Computed values

| Formula | Space group | System | Method | Remark | Result | measured |
|---|---|---|---|---|---|---|
| CsYTe<sub>2</sub> | R-3m, rhombohedral | temperature: 900, bands: hse06, carriers: holes, doping: 19 | strained cells' stresses (r²SCAN) | - | longitudinal elastic constant c<sub>l</sub> (input to AMSET) 52 GPa | - |
| double perovskite Ba<sub>2</sub>ScTaO<sub>6</sub> | - | - | r²SCAN | - | calculated E<sub>g</sub> (direct) 3.63 eV | band gap = 4.66 eV (powder, diffuse reflectance) |
| ScNb2N2H | P-3m1 | - | r²SCAN | - | bulk modulus 254 GPa | - |
| Ti<sub>3</sub>Ni<sub>20</sub>P<sub>6</sub> | R3m, rhombohedral | - | r²SCAN | the magnetic order is undecided | net magnetization 0.1 μ_B/atom | - |